Relaxed structures from a DFT study of interstitial Ta in BeO (P63mc)

They can include metastable forms and reference structures, such as a clean host or a free molecule. Learned potentials proposed many of the starting structures, and made any amorphous part.

A periodic cell (Be52O52Ta, charge +3, net moment 2 μB), relaxed in r2SCAN with forces of up to 0.24 eV/Å left:
105
Lattice="6.7271 6.991 0 -2.6908 9.3213 0 4.0363 2.3303 8.741" pbc="T T T"
Be 1.356 3.896 0.028
Be 0.002 6.201 0.024
Be 2.677 6.221 0.025
Be 1.358 8.548 0.03
Be 3.988 8.583 0.033
Be 0.056 10.898 0.044
Be 2.691 10.874 0.029
Be 5.371 10.884 0.024
Be 4.029 13.142 0.037
Be 1.342 13.194 0.03
Ta 6.719 6.992 0.693
O 1.343 3.879 1.67
O 4.032 3.889 1.685
O -0.003 6.225 1.655
O 2.699 6.213 1.662
O 1.339 8.542 1.671
O 4.049 8.546 1.673
O -0.008 10.867 1.7
O 2.69 10.874 1.687
O 5.389 10.874 1.661
O 4.03 13.212 1.683
O 5.376 6.213 1.945
O 6.735 8.544 1.949
O -1.348 8.55 1.948
Be 2.685 3.122 2.203
Be 1.341 5.445 2.189
Be 3.999 5.43 2.239
Be 0.026 7.742 2.237
Be 2.682 7.76 2.194
Be 1.358 10.084 2.203
Be 4.046 10.112 2.2
Be 6.728 10.136 2.233
Be 2.679 12.421 2.201
Be 5.402 12.422 2.198
Be 5.261 7.841 2.431
Be -1.235 10.159 2.447
Be 4.035 14.62 2.43
O 1.343 5.446 3.833
O 2.694 7.769 3.834
O 5.386 12.427 3.841
O 2.696 3.106 3.897
O 4.016 5.433 3.9
O 0.014 7.745 3.877
O 1.347 10.098 3.896
O 4.041 10.095 3.863
O 6.726 10.123 3.871
O 2.69 12.423 3.896
O 5.354 7.785 3.975
O 8.096 7.781 4.007
O 4.036 14.726 3.974
Be 4.035 3.908 4.33
Be 2.715 10.858 4.31
Be 1.314 3.921 4.354
Be 2.663 6.226 4.367
Be 5.379 6.215 4.424
Be 1.346 8.496 4.356
Be 4.002 8.539 4.417
Be 6.703 8.588 4.424
Be 0.011 10.882 4.39
Be 5.399 10.891 4.371
Be 4.079 13.183 4.406
Be 6.732 13.194 4.39
Be 5.405 15.496 4.425
O 2.662 6.243 6.016
O 1.335 8.5 5.999
O 4.02 8.516 6.044
O 5.41 10.885 6.019
O 8.044 10.911 5.997
O 4.08 13.198 6.026
O 6.726 13.199 6.046
O 4.042 3.924 6.096
O 5.408 6.233 6.054
O 9.397 8.537 6.109
O 6.69 8.573 6.054
O 2.725 10.849 6.089
O 5.378 15.496 6.054
Be 1.35 9.992 6.348
Be 2.774 12.465 6.35
Be 2.607 3.173 6.353
Be 4.027 5.638 6.479
Be 7.896 7.668 6.483
Be 4.207 10.005 6.481
Be 2.67 7.765 6.581
Be 5.374 7.772 6.598
Be 6.733 10.12 6.578
Be 5.414 12.424 6.582
Be 8.055 12.454 6.571
Be 4.043 14.74 6.588
Be 6.718 14.726 6.58
Be 4.039 4.044 7.827
Be 9.282 8.469 7.819
Be 2.826 10.791 7.829
O 9.381 10.128 8.036
O 2.727 12.444 8.038
O 8.072 17.039 8.033
O 4.032 5.514 8.141
O 8.011 7.73 8.143
O 4.105 10.065 8.139
O 6.722 5.418 8.238
O 2.677 7.778 8.226
O 5.38 7.769 8.234
O 6.742 10.107 8.226
O 5.381 12.423 8.235
O 8.074 12.431 8.225
O 6.725 14.758 8.234

A periodic cell (Be52O52Ta, charge +1), relaxed in r2SCAN with forces of up to 0.11 eV/Å left:
105
Lattice="6.7271 6.991 0 -2.6908 9.3213 0 4.0363 2.3303 8.741" pbc="T T T"
Be 1.356 3.898 0.016
Be 0.01 6.196 0.015
Be 2.683 6.22 0.01
Be 1.371 8.542 0.021
Be 4.02 8.569 0.01
Be 0.021 10.877 0.016
Be 2.689 10.876 0.017
Be 5.37 10.896 0.017
Be 1.336 13.191 0.014
Be 4.031 13.181 0.013
Ta 6.719 6.991 0.708
O 1.34 3.883 1.658
O 4.027 3.886 1.663
O -0.001 6.221 1.65
O 2.693 6.212 1.651
O 1.345 8.538 1.661
O 4.043 8.549 1.661
O -0.008 10.866 1.675
O 2.688 10.874 1.665
O 5.387 10.878 1.654
O 4.032 13.21 1.665
O 5.349 6.201 2.025
O -1.318 8.541 2.055
O 6.738 8.567 2.055
Be 2.681 3.111 2.189
Be 1.343 5.443 2.182
Be 4.007 5.431 2.246
Be 2.692 7.76 2.185
Be 1.348 10.085 2.19
Be 4.045 10.106 2.188
Be 6.726 10.123 2.245
Be 2.681 12.429 2.186
Be 5.392 12.43 2.188
Be 0.018 7.749 2.25
Be 5.291 7.823 2.397
Be -1.265 10.142 2.421
Be 4.033 14.658 2.393
O 1.342 5.445 3.827
O 2.699 7.766 3.828
O 4.044 10.096 3.839
O 2.69 12.426 3.846
O 5.384 12.433 3.835
O 2.687 3.1 3.857
O 3.993 5.424 3.903
O 0.036 7.731 3.898
O 1.345 10.091 3.855
O 6.721 10.15 3.891
O 5.344 7.789 3.985
O 8.103 7.784 4.019
O 4.031 14.72 3.98
Be 4.03 3.893 4.342
Be 2.707 10.864 4.316
Be 1.325 3.916 4.354
Be 2.666 6.221 4.37
Be 5.368 6.21 4.404
Be 1.355 8.506 4.357
Be 4.008 8.546 4.412
Be 6.709 8.585 4.401
Be 0.016 10.882 4.397
Be 5.388 10.895 4.372
Be 4.06 13.185 4.397
Be 6.733 13.191 4.391
Be 5.404 15.501 4.403
O 4.042 3.914 6.011
O 2.665 6.234 6.016
O 5.396 6.226 6.047
O 1.345 8.5 5.986
O 4.016 8.53 6.041
O 6.698 8.572 6.047
O 2.722 10.853 5.988
O 5.395 10.885 6.017
O 8.044 10.913 5.984
O 4.075 13.195 6.012
O 6.724 13.194 6.044
O 5.383 15.501 6.048
O 9.411 8.543 6.069
Be 2.637 3.172 6.386
Be 1.373 10.02 6.381
Be 2.745 12.445 6.385
Be 4.03 5.546 6.477
Be 7.962 7.705 6.471
Be 4.125 10.052 6.482
Be 2.677 7.765 6.572
Be 5.374 7.772 6.578
Be 6.729 10.116 6.564
Be 5.397 12.423 6.575
Be 8.061 12.446 6.566
Be 4.038 14.741 6.568
Be 6.724 14.737 6.567
Be 9.309 8.483 7.999
O 9.34 10.161 7.99
O 2.756 12.454 7.993
O 8.088 16.995 7.988
Be 4.029 4.034 8.118
O 4.03 5.542 8.139
O 7.999 7.721 8.137
O 4.132 10.049 8.141
Be 2.819 10.788 8.138
O 6.719 5.416 8.225
O 2.681 7.779 8.221
O 5.385 7.768 8.224
O 6.746 10.108 8.218
O 5.384 12.422 8.227
O 8.072 12.44 8.22
O 6.724 14.755 8.223

A periodic cell (Be52O52Ta, charge +1, net moment 2 μB), relaxed in r2SCAN with forces of up to 0.81 eV/Å left:
105
Lattice="6.7271 6.991 0 -2.6908 9.3213 0 4.0363 2.3303 8.741" pbc="T T T"
Be 1.358 3.901 0.018
Be 0.006 6.2 0.017
Be 2.684 6.222 0.014
Be 1.375 8.546 0.023
Be 4.027 8.56 0.013
Be 0.026 10.881 0.013
Be 2.695 10.876 0.019
Be 5.372 10.89 0.018
Be 1.342 13.194 0.017
Be 4.03 13.189 0.016
Ta 6.729 6.996 0.645
O 1.336 3.877 1.661
O 4.026 3.886 1.666
O -0.006 6.226 1.652
O 2.692 6.21 1.653
O 1.338 8.54 1.663
O 4.047 8.541 1.668
O -0.015 10.863 1.682
O 2.688 10.874 1.669
O 5.388 10.871 1.655
O 4.029 13.216 1.672
O 5.353 6.208 2.049
O 6.726 8.535 2.068
O -1.351 8.551 2.06
Be 2.68 3.11 2.188
Be 1.338 5.443 2.181
Be 4.017 5.438 2.242
Be -0.003 7.761 2.242
Be 2.69 7.759 2.185
Be 1.344 10.087 2.19
Be 4.046 10.098 2.188
Be 6.724 10.098 2.238
Be 2.683 12.432 2.187
Be 5.389 12.43 2.186
Be 5.297 7.796 2.42
Be -1.274 10.138 2.449
Be 4.014 14.682 2.408
O 1.338 5.444 3.826
O 2.694 7.765 3.83
O 4.042 10.095 3.842
O 5.385 12.43 3.833
O 2.685 3.097 3.867
O 3.986 5.42 3.908
O 0.032 7.732 3.895
O 1.341 10.092 3.864
O 6.72 10.146 3.889
O 2.688 12.425 3.854
O 5.336 7.787 4.003
O 8.107 7.786 4.032
O 4.027 14.718 3.991
Be 4.027 3.895 4.34
Be 2.708 10.862 4.313
Be 1.319 3.916 4.353
Be 2.662 6.219 4.37
Be 5.364 6.208 4.405
Be 1.35 8.501 4.356
Be 4.003 8.543 4.416
Be 6.7 8.585 4.401
Be 0.016 10.882 4.402
Be 5.39 10.894 4.37
Be 4.066 13.186 4.392
Be 6.732 13.193 4.388
Be 5.4 15.495 4.401
O 4.042 3.914 6.019
O 2.664 6.236 6.019
O 1.343 8.502 5.986
O 4.012 8.53 6.046
O 6.692 8.571 6.05
O 2.724 10.851 5.994
O 5.398 10.883 6.017
O 8.046 10.913 5.983
O 4.083 13.194 6.002
O 6.726 13.195 6.045
O 5.38 15.496 6.048
O 5.395 6.225 6.051
O 9.408 8.541 6.097
Be 2.637 3.191 6.393
Be 1.39 10.011 6.389
Be 2.757 12.449 6.371
Be 4.028 5.557 6.476
Be 7.931 7.687 6.466
Be 4.135 10.047 6.48
Be 2.674 7.765 6.577
Be 5.368 7.771 6.581
Be 6.73 10.116 6.567
Be 5.401 12.423 6.575
Be 8.059 12.447 6.569
Be 4.037 14.735 6.569
Be 6.724 14.736 6.57
Be 9.293 8.474 7.881
O 9.337 10.152 7.992
O 2.792 12.47 7.963
O 8.085 16.998 7.993
Be 4.094 4.043 8.09
O 4.036 5.545 8.132
O 7.999 7.722 8.131
O 4.138 10.053 8.134
Be 2.861 10.838 8.11
O 6.726 5.423 8.229
O 2.68 7.777 8.224
O 5.384 7.77 8.227
O 6.744 10.108 8.22
O 5.393 12.425 8.23
O 8.074 12.436 8.222
O 6.726 14.755 8.226

A periodic cell (Be52O52Ta, charge -1), relaxed in r2SCAN with forces of up to 0.14 eV/Å left:
105
Lattice="6.7271 6.991 0 -2.6908 9.3213 0 4.0363 2.3303 8.741" pbc="T T T"
Be 1.475 8.522 0.018
Be 4.006 8.583 0.041
Be 0.046 10.885 0.046
Be 2.689 10.875 0.029
Be 5.337 10.998 0.017
Be 1.259 13.104 0.018
Be 4.017 13.156 0.045
Ta 6.723 6.989 0.695
O 5.135 5.761 1.487
O -0.84 8.557 1.49
O 6.461 8.982 1.48
O 1.351 3.922 1.649
O 0.03 6.192 1.646
O 2.657 6.2 1.648
O 3.933 3.754 1.669
O 1.506 8.521 1.664
O 4.042 8.569 1.681
O 0.012 10.858 1.689
O 2.688 10.874 1.674
O 5.321 11.027 1.663
O 4.013 13.198 1.685
Be 2.63 3.034 2.214
Be 3.897 5.312 2.195
Be 1.345 5.439 2.183
Be 0.173 7.709 2.189
Be 2.784 7.752 2.203
Be 1.363 10.08 2.194
Be 4.041 10.126 2.191
Be 6.689 10.279 2.187
Be 2.663 12.417 2.195
Be 5.351 12.517 2.205
Be 5.534 7.976 2.293
Be -1.251 9.861 2.302
Be 3.781 14.784 2.294
O 1.343 5.444 3.834
O 4.009 5.427 3.843
O 0.02 7.745 3.83
O 2.706 7.759 3.849
O 4.04 10.115 3.849
O 6.731 10.128 3.827
O 2.676 3.1 3.87
O 8.112 7.746 3.913
O 5.376 7.816 3.895
O 1.354 10.085 3.853
O 2.676 12.417 3.854
O 5.388 12.447 3.852
O 3.999 14.729 3.895
Be 1.341 3.897 4.372
Be 4.033 3.878 4.388
Be 2.681 6.218 4.373
Be 5.371 6.239 4.361
Be 1.349 8.53 4.37
Be 4.031 8.558 4.377
Be 6.747 8.557 4.362
Be 0.014 10.872 4.402
Be 2.687 10.867 4.383
Be 5.388 10.893 4.369
Be 4.029 13.191 4.382
Be 6.729 13.204 4.385
Be 5.373 15.499 4.368
O 4.06 3.896 6.032
O 2.675 6.227 6.006
O 5.39 6.23 6.002
O 1.332 8.518 5.995
O 4.027 8.535 6.011
O 6.722 8.565 6.003
O 9.407 8.563 6.045
O 2.687 10.848 6.032
O 5.398 10.882 6.005
O 8.059 10.906 5.995
O 4.062 13.194 6.006
O 6.729 13.202 6.029
O 5.378 15.506 6.009
Be 4.039 5.482 6.503
Be 8.038 7.747 6.5
Be 2.676 7.782 6.55
Be 5.383 7.776 6.544
Be 4.069 10.078 6.508
Be 6.748 10.107 6.546
Be 4.026 14.737 6.542
Be 2.676 3.149 6.554
Be 1.321 10.063 6.556
Be 2.731 12.419 6.555
Be 5.394 12.423 6.569
Be 8.071 12.443 6.569
Be 6.717 14.747 6.565
O 4.023 5.649 8.107
O 7.898 7.647 8.108
O 4.226 10.009 8.112
O 9.319 10.35 8.116
O 2.956 12.394 8.12
O 7.908 16.871 8.119
O 6.685 5.403 8.196
O 2.681 7.819 8.198
O 5.382 7.77 8.191
O 6.778 10.081 8.196
O 5.445 12.402 8.226
O 8.063 12.498 8.225
O 6.67 14.715 8.224
Be 3.667 4.322 8.705
Be 5.387 6.244 8.737
Be 9.225 8.001 8.71
Be 4.057 8.528 8.736
Be 6.702 8.534 8.736
Be 3.256 10.981 8.714

A periodic cell (Be52O52Ta, charge -3), relaxed in r2SCAN with forces of up to 0.66 eV/Å left:
105
Lattice="6.7271 6.991 0 -2.6908 9.3213 0 4.0363 2.3303 8.741" pbc="T T T"
Be 1.313 8.502 0.04
Be 5.412 10.874 0.024
Be -1.681 8.645 0.143
Be 5.714 6.406 0.248
Be -0.105 1.434 0.308
Be -0.892 10.287 1.033
O -0.646 8.836 1.282
O 0.326 11.096 1.416
O -0.046 6.207 1.646
O 2.586 6.204 1.648
O 1.484 8.598 1.615
O 3.785 8.663 1.623
O 2.715 10.907 1.641
O 3.953 13.033 1.643
O 1.32 3.872 1.654
O 4.049 3.983 1.654
O 5.026 6.497 1.702
O 5.34 10.992 1.66
O 6.07 8.858 1.755
Be 2.705 3.141 2.142
Be 1.394 10.066 2.111
Be 1.286 5.453 2.169
Be 3.953 5.5 2.193
Ta 7.074 7.024 2.245
Be 2.589 7.767 2.164
Be 4.948 7.959 2.239
Be 4.013 10.158 2.163
Be 6.649 10.159 2.226
Be 2.617 12.396 2.182
Be 5.369 12.444 2.183
Be -0.457 7.715 2.309
Be 4.187 14.289 2.447
O 2.685 3.082 3.812
O 1.328 5.401 3.839
O 2.713 7.739 3.848
O 1.337 10.071 3.811
O 4.037 10.078 3.839
O 2.642 12.36 3.849
O 3.948 5.41 3.866
O 0.111 7.701 3.917
O 5.367 7.732 3.885
O 6.727 10.106 3.878
O 5.363 12.415 3.862
O 8.085 7.765 4.045
O 3.791 14.587 4.042
Be 5.42 15.443 4.249
Be 1.352 3.86 4.373
Be 4.01 3.856 4.381
Be 2.653 6.195 4.387
Be 5.267 6.153 4.445
Be 1.369 8.519 4.353
Be 4.022 8.529 4.405
Be 6.758 8.557 4.441
Be -0.008 10.846 4.373
Be 2.663 10.832 4.367
Be 5.379 10.858 4.379
Be 6.746 13.18 4.389
Be 3.982 13.107 4.459
O 4.056 3.865 6.026
O 2.692 6.19 6.038
O 1.365 8.52 6.002
O 4.028 8.513 6.008
O 9.448 8.548 6.027
O 2.704 10.854 6.002
O 5.402 10.852 5.993
O 8.086 10.857 6.016
O 4.089 13.163 6.037
O 6.764 13.173 6.018
O 5.404 15.495 6.014
O 5.342 6.209 6.068
O 6.703 8.539 6.057
Be 1.352 10.071 6.535
Be 5.441 12.379 6.528
Be 6.732 14.747 6.537
Be 4.056 14.783 6.496
Be 2.707 3.085 6.596
Be 4.036 5.393 6.631
Be 2.689 7.754 6.569
Be 5.369 7.757 6.598
Be 8.095 7.75 6.575
Be 4.053 10.072 6.573
Be 6.732 10.076 6.583
Be 2.74 12.416 6.57
Be 8.094 12.405 6.572
O 6.777 5.522 8.122
O 4.166 9.989 8.101
O 5.516 12.407 8.126
O 2.944 12.52 8.1
O 8.068 16.984 8.1
O 4.043 5.431 8.245
O 5.375 7.729 8.22
O 2.693 7.75 8.196
O 8.042 7.76 8.176
O 6.743 10.08 8.188
O 9.375 10.145 8.179
O 8.106 12.437 8.205
O 6.73 14.744 8.191
Be 4.314 13.342 8.478
Be 5.376 6.185 8.733
Be 6.749 8.529 8.722
Be 4.045 8.567 8.731
Be 8.037 10.869 8.738
Be 6.782 13.202 8.74
Be 8.068 15.519 8.729
Be 5.413 15.622 8.717

A periodic cell (Be52O52Ta, charge +5), relaxed in r2SCAN with forces of up to 0.40 eV/Å left:
105
Lattice="6.7271 6.991 0 -2.6908 9.3213 0 4.0363 2.3303 8.741" pbc="T T T"
Be 1.356 3.907 0.028
Be -0.001 6.208 0.021
Be 2.671 6.233 0.024
Be 1.356 8.558 0.026
Be 3.966 8.607 0.043
Be 2.689 10.881 0.027
Be 5.367 10.896 0.02
Be 4.026 13.126 0.05
Be 1.339 13.198 0.029
Be 0.074 10.914 0.058
Ta 6.71 7.003 0.784
O 1.346 3.886 1.675
O 4.035 3.902 1.693
O -0.01 6.234 1.657
O 2.694 6.227 1.664
O 1.326 8.554 1.674
O 4.03 8.563 1.678
O 0.003 10.883 1.714
O 2.686 10.884 1.696
O 5.389 10.877 1.662
O 4.027 13.204 1.692
O 5.375 6.224 1.842
O 6.731 8.55 1.848
O -1.366 8.563 1.837
Be 2.689 3.146 2.209
Be 3.944 5.417 2.24
Be 1.337 5.455 2.193
Be 0.069 7.721 2.239
Be 2.659 7.77 2.201
Be 1.373 10.089 2.21
Be 4.039 10.138 2.205
Be 6.729 10.208 2.237
Be 2.669 12.415 2.205
Be 5.411 12.415 2.207
Be 5.174 7.9 2.465
Be -1.161 10.211 2.481
Be 4.037 14.535 2.466
O 1.34 5.455 3.835
O 2.686 7.781 3.837
O 5.387 12.434 3.845
O 2.698 3.118 3.913
O 4.03 5.453 3.879
O -0.003 7.765 3.86
O 1.345 10.108 3.915
O 4.043 10.101 3.864
O 6.729 10.113 3.854
O 2.691 12.433 3.917
O 5.359 7.79 3.956
O 8.091 7.788 3.99
O 4.035 14.74 3.96
Be 4.037 3.928 4.3
Be 2.722 10.861 4.279
Be 1.308 3.937 4.359
Be 2.656 6.24 4.372
Be 5.376 6.226 4.442
Be 1.34 8.499 4.364
Be 3.986 8.552 4.433
Be 6.699 8.6 4.444
Be 0.014 10.896 4.39
Be 5.4 10.896 4.377
Be 4.093 13.182 4.424
Be 6.73 13.203 4.398
Be 5.407 15.501 4.446
O 2.659 6.257 6.016
O 1.327 8.521 6.018
O 4.021 8.521 6.044
O 5.421 10.893 6.018
O 8.052 10.914 6.014
O 4.067 13.202 6.046
O 6.724 13.212 6.05
O 4.042 3.928 6.117
O 5.409 6.243 6.052
O 6.686 8.581 6.053
O 9.403 8.552 6.125
O 2.717 10.861 6.119
O 5.369 15.501 6.054
Be 2.618 3.18 6.292
Be 1.35 10.015 6.28
Be 2.758 12.465 6.258
Be 4.023 5.693 6.494
Be 7.848 7.649 6.508
Be 4.247 9.994 6.49
Be 2.663 7.779 6.585
Be 5.37 7.781 6.606
Be 6.738 10.131 6.588
Be 5.419 12.43 6.588
Be 8.054 12.469 6.573
Be 4.037 14.742 6.602
Be 6.713 14.732 6.59
Be 9.268 8.469 7.749
Be 4.049 4.071 7.751
Be 2.843 10.799 7.753
O 4.029 5.521 8.141
O 8.014 7.739 8.145
O 4.101 10.077 8.138
O 9.458 10.091 8.147
O 8.071 17.135 8.15
O 6.715 5.418 8.246
O 2.67 7.798 8.228
O 5.379 7.778 8.237
O 6.751 10.115 8.232
O 2.656 12.414 8.159
O 5.373 12.432 8.241
O 8.076 12.436 8.229
O 6.724 14.773 8.242

A periodic cell (Be52O52Ta, charge -2, net moment 1 μB), relaxed in r2SCAN with forces of up to 0.26 eV/Å left:
105
Lattice="6.7271 6.991 0 -2.6908 9.3213 0 4.0363 2.3303 8.741" pbc="T T T"
Be 1.343 3.847 0.01
Be 0.016 6.212 0.007
Be 2.697 6.204 0.004
Be 1.342 8.517 0.039
Be 3.976 8.557 0.002
Be 2.76 10.889 0.015
Be 5.402 10.896 0.041
Be 4.042 13.233 0.027
Be 5.42 6.31 0.057
Be -0.205 1.544 0.342
Be -1.015 10.223 0.906
O -0.816 8.737 1.172
O 0.239 11.024 1.412
O -0.04 6.216 1.649
O 5.051 6.442 1.605
O 1.371 8.567 1.648
O 3.732 8.635 1.625
O 1.306 3.859 1.662
O 4.027 3.95 1.653
O 2.585 6.2 1.656
O 2.693 10.905 1.653
O 5.322 11.016 1.665
O 3.954 13.095 1.671
O 6.004 8.873 1.778
Be 2.679 3.101 2.142
Be 1.35 10.07 2.125
Be 1.284 5.438 2.184
Be 3.958 5.478 2.188
Be 2.539 7.762 2.189
Be 4.922 7.903 2.21
Be 4.007 10.145 2.17
Be 6.628 10.166 2.246
Be 2.622 12.402 2.19
Be 5.369 12.466 2.195
Ta 7.061 7.045 2.317
Be -0.386 7.76 2.285
Be 4.201 14.303 2.577
O 2.692 3.084 3.816
O 1.335 5.401 3.845
O 1.34 10.078 3.818
O 4.044 10.075 3.838
O 3.962 5.415 3.854
O 0.13 7.705 3.95
O 2.705 7.742 3.857
O 5.36 7.709 3.876
O 6.729 10.111 3.884
O 2.654 12.366 3.856
O 5.373 12.427 3.866
O 8.099 7.794 4.079
O 3.811 14.591 4.101
Be 5.45 15.458 4.238
Be 1.358 3.863 4.376
Be 4.016 3.862 4.373
Be 2.659 6.196 4.39
Be 1.374 8.534 4.384
Be 4.025 8.521 4.392
Be 6.761 8.566 4.441
Be 2.668 10.831 4.354
Be 0.011 10.863 4.385
Be 5.387 10.867 4.369
Be 6.757 13.189 4.401
Be 5.271 6.152 4.462
Be 3.999 13.1 4.477
O 4.061 3.875 6.027
O 2.698 6.198 6.047
O 1.378 8.547 6.041
O 4.043 8.509 6.003
O 2.712 10.849 5.997
O 5.413 10.857 5.989
O 8.091 10.864 6.027
O 4.115 13.168 6.042
O 6.775 13.182 6.035
O 5.417 15.511 6.036
O 5.343 6.209 6.088
O 6.708 8.537 6.071
O 9.461 8.561 6.051
Be 8.101 7.75 6.541
Be 4.083 10.061 6.492
Be 2.75 12.434 6.519
Be 5.457 12.387 6.536
Be 4.068 14.783 6.495
Be 6.744 14.758 6.549
Be 2.715 3.109 6.59
Be 4.036 5.399 6.636
Be 5.377 7.749 6.597
Be 2.697 7.759 6.576
Be 1.354 10.092 6.559
Be 6.741 10.08 6.573
Be 8.099 12.416 6.58
O 3.022 12.436 8.028
O 6.782 5.516 8.136
O 4.137 10.004 8.062
O 5.546 12.4 8.144
O 5.384 7.737 8.229
O 2.699 7.778 8.21
O 8.094 7.788 8.193
O 6.724 10.077 8.193
O 9.366 10.146 8.193
O 8.113 12.444 8.22
O 6.75 14.772 8.212
O 8.103 17.092 8.189
O 4.036 5.416 8.267
Be 2.803 10.837 8.491
Be 4.331 13.327 8.499
Be 5.415 15.599 8.733

A periodic cell (Be52O52Ta, net moment 1 μB), relaxed in r2SCAN:
105
Lattice="6.7271 6.991 0 -2.6908 9.3213 0 4.0363 2.3303 8.741" pbc="T T T"
Be 1.351 3.894 0.004
Be 0.008 6.201 0.008
Be 2.683 6.217 0.001
Be 1.372 8.541 0.014
Be 4.047 8.553 0.005
Be -0.008 10.86 0.004
Be 2.691 10.877 0.012
Be 5.372 10.897 0.011
Be 1.332 13.189 0.004
Be 4.031 13.214 0.006
Ta 6.724 6.994 0.704
O 1.336 3.881 1.65
O -0.002 6.223 1.646
O 2.695 6.211 1.645
O 5.389 10.876 1.649
O 4.028 3.89 1.653
O 1.341 8.535 1.654
O 4.043 8.547 1.664
O -0.009 10.866 1.672
O 2.689 10.874 1.657
O 4.033 13.211 1.667
O 5.356 6.21 2.12
O 6.727 8.559 2.146
O 5.4 15.529 2.137
Be 2.679 3.107 2.177
Be 1.342 5.442 2.175
Be 4.02 5.439 2.247
Be 2.695 7.762 2.179
Be 1.342 10.085 2.179
Be 4.048 10.1 2.181
Be 6.725 10.108 2.249
Be 2.684 12.435 2.177
Be 5.388 12.433 2.182
Be 0.006 7.755 2.253
Be 5.306 7.811 2.416
Be -1.282 10.133 2.425
Be 4.031 14.68 2.405
O 2.683 3.101 3.839
O 1.341 5.446 3.821
O 2.699 7.766 3.825
O 1.347 10.087 3.836
O 4.046 10.098 3.831
O 2.688 12.426 3.831
O 5.385 12.433 3.831
O 3.974 5.417 3.909
O 0.051 7.72 3.907
O 6.721 10.169 3.9
O 5.33 7.796 4.017
O 8.11 7.787 4.035
O 4.029 14.707 4.005
Be 4.024 3.889 4.338
Be 2.705 10.865 4.307
Be 1.329 3.917 4.354
Be 2.663 6.22 4.37
Be 5.363 6.208 4.386
Be 1.357 8.508 4.356
Be 4.004 8.55 4.417
Be 6.711 8.587 4.383
Be 0.019 10.883 4.391
Be 5.387 10.898 4.373
Be 4.058 13.182 4.397
Be 6.735 13.188 4.391
Be 5.406 15.501 4.385
O 4.043 3.911 5.982
O 2.663 6.236 6.014
O 5.394 6.224 6.044
O 1.346 8.503 5.98
O 4.009 8.535 6.044
O 9.42 8.547 6.03
O 6.702 8.575 6.045
O 2.722 10.853 5.954
O 5.394 10.886 6.016
O 8.049 10.914 5.978
O 4.079 13.19 6.005
O 6.726 13.191 6.045
O 5.388 15.501 6.044
Be 2.65 3.157 6.39
Be 1.367 10.037 6.383
Be 2.738 12.439 6.383
Be 4.031 5.529 6.47
Be 7.99 7.72 6.458
Be 4.109 10.063 6.48
Be 2.674 7.769 6.573
Be 5.377 7.772 6.566
Be 6.734 10.114 6.559
Be 5.394 12.422 6.575
Be 8.065 12.44 6.566
Be 4.039 14.741 6.556
Be 6.726 14.743 6.561
O 9.336 10.163 7.965
O 2.77 12.454 7.958
O 8.091 16.993 7.96
O 4.028 5.553 8.121
O 7.984 7.712 8.12
Be 9.302 8.477 8.122
O 4.141 10.046 8.127
Be 4.034 4.037 8.188
O 6.717 5.413 8.219
O 2.679 7.782 8.221
O 5.383 7.768 8.22
O 6.749 10.107 8.216
Be 2.824 10.792 8.203
O 5.386 12.422 8.225
O 8.074 12.438 8.218
O 6.726 14.757 8.219

A periodic cell (Be52O52Ta, charge +2, net moment 3 μB), relaxed in r2SCAN with forces of up to 0.42 eV/Å left:
105
Lattice="6.7271 6.991 0 -2.6908 9.3213 0 4.0363 2.3303 8.741" pbc="T T T"
Be 1.357 3.891 0.027
Be 0.002 6.2 0.023
Be 2.678 6.221 0.022
Be 1.359 8.549 0.03
Be 4.004 8.575 0.025
Be 0.035 10.886 0.033
Be 2.69 10.876 0.029
Be 5.369 10.884 0.025
Be 1.341 13.194 0.028
Be 4.03 13.163 0.029
Ta 6.724 6.988 0.647
O 1.34 3.878 1.669
O 4.033 3.889 1.681
O -0.003 6.223 1.654
O 2.701 6.211 1.659
O 1.34 8.541 1.67
O 4.052 8.543 1.673
O -0.011 10.864 1.697
O 2.689 10.876 1.685
O 5.387 10.874 1.661
O 4.03 13.22 1.682
O 5.378 6.217 1.998
O -1.346 8.547 1.998
O 6.73 8.538 2
Be 2.684 3.114 2.196
Be 1.343 5.444 2.184
Be 4.022 5.44 2.236
Be 0.007 7.753 2.235
Be 2.69 7.761 2.189
Be 1.35 10.086 2.199
Be 4.047 10.103 2.196
Be 6.725 10.109 2.229
Be 2.685 12.429 2.198
Be 5.395 12.428 2.192
Be 5.295 7.818 2.43
Be -1.27 10.139 2.44
Be 4.034 14.665 2.425
O 1.342 5.447 3.829
O 2.696 7.766 3.833
O 5.388 12.428 3.838
O 2.693 3.104 3.889
O 4.006 5.426 3.912
O 0.025 7.74 3.886
O 1.348 10.097 3.889
O 4.039 10.097 3.861
O 6.724 10.133 3.877
O 2.689 12.423 3.891
O 5.348 7.79 3.993
O 8.101 7.785 4.02
O 4.036 14.723 3.986
Be 1.314 3.921 4.349
Be 4.032 3.903 4.337
Be 2.712 10.859 4.318
Be 2.663 6.223 4.367
Be 5.378 6.214 4.412
Be 1.35 8.496 4.355
Be 4.004 8.54 4.417
Be 6.705 8.587 4.413
Be 0.012 10.881 4.393
Be 5.397 10.892 4.37
Be 4.079 13.188 4.399
Be 6.733 13.195 4.388
Be 5.407 15.498 4.414
O 2.663 6.24 6.018
O 1.338 8.494 5.99
O 4.018 8.519 6.047
O 5.406 10.886 6.019
O 8.036 10.916 5.984
O 4.087 13.2 6.014
O 6.726 13.197 6.045
O 4.042 3.922 6.089
O 5.404 6.232 6.053
O 9.399 8.54 6.109
O 6.693 8.575 6.054
O 2.726 10.851 6.08
O 5.382 15.499 6.052
Be 2.602 3.177 6.366
Be 1.352 9.989 6.365
Be 2.781 12.468 6.369
Be 4.029 5.62 6.481
Be 7.911 7.677 6.479
Be 4.191 10.014 6.483
Be 2.67 7.763 6.581
Be 5.376 7.772 6.594
Be 6.73 10.12 6.577
Be 5.411 12.425 6.583
Be 8.055 12.453 6.571
Be 4.045 14.742 6.582
Be 6.719 14.727 6.578
Be 4.038 4.039 7.867
Be 9.286 8.472 7.858
Be 2.821 10.794 7.876
O 9.334 10.158 7.996
O 2.769 12.466 8.005
O 8.076 16.99 7.998
O 4.031 5.522 8.139
O 8.003 7.726 8.139
O 4.112 10.06 8.138
O 6.726 5.421 8.234
O 2.68 7.773 8.226
O 5.38 7.766 8.233
O 6.737 10.108 8.226
O 5.387 12.425 8.235
O 8.069 12.437 8.224
O 6.724 14.755 8.233
